Formula	Space group	Case	Method	Remark	Result	observed
Sn2CO2	I-4m2	-	LDA	doubtful: it includes the strain energy of another functional's geometry	enthalpy of formation -0.60 eV per atom	-
Cd2AsCl	R3m, #160	+0.8% biaxial strain in the (0001) plane	PBEsol	-	volume 28.8 Å3/atom	-
NiSe (nickel selenide)	R-3m, #166	-	PBEsol	-	magnetization M 0.00 μB per atom	-
AuInO	Cmme, #67	at 6 GPa	PBE	-	longest In–X distance (X = first-shell neighbor) 2.297 Å; relative change in volume ΔV/V0 -13.34 %	-
rock salt cadmium oxide	-	-	PBEsol	doubtful	density of states N(E) averaged over approximately EF ± 0.2 eV 0.048 states/eV per atom; C11 214.1 GPa; C12 111.7 GPa	-
Sn3ZnO4	Pmm2	+3% biaxial strain in the (001) plane, other dimensions held	r²SCAN+rVV10	-	theoretical bandgap 1.12 eV	-
PdPtGeSi	Pmn21, #31	-1% uniaxial strain along [001]	PBEsol	-	longest Pd–X distance (X = first-shell neighbor) 3.074 Å; average lateral strain 0.365 %	-
InSbTe3	R3m	-	LDA	-	volume 30.4 Å3/atom	-
InP (indium phosphide)	P63/mmc, #194	-	SevenNet-l3i5 (machine-learned potential)	-	volume 21.7 Å3/atom	InP (F-43m): volume 25.03 Å³/atom (diffraction)
RuZrN2	P-6m2, #187	-	TPSS	-	volume 11.1 Å3/atom	-
SnHf3SSe7	-	atomically thin sheet	HSE03	-	theoretical bandgap 0.69 eV	-
Fe2CoPd2	I4mm	on the lattice of Fe2CoNi2	PBEsol	-	magnetization M 1.52 μB per atom	-
ordered ZrGe0.5Si0.5Se4	Pmmm, #47	-	MACE-MPA-0 (machine-learned potential)	-	volume 25.2 Å3/atom	-
AlGa3InY3N8	Pm, #6	-	PBE	-	a-axis lattice constant 6.030 Å; lattice parameter b 3.479 Å; lattice constant c 11.08 Å; mass density 5.213 g/cc; mean nearest-neighbour (NN) spacing 2.029 Å; lattice parameter β (conventional cell) 90.22 deg	-
Ga3AlN4	P3m1	-	PET-OMAD-S+D3(BJ) (machine-learned potential)	-	volume 11.0 Å3/atom	-
hcp palladium	-	at 6 GPa	SevenNet-0 (machine-learned potential)	-	volume 15.0 Å3/atom	Pd (Fm-3m) at ambient pressure: volume 14.71 Å³/atom (diffraction)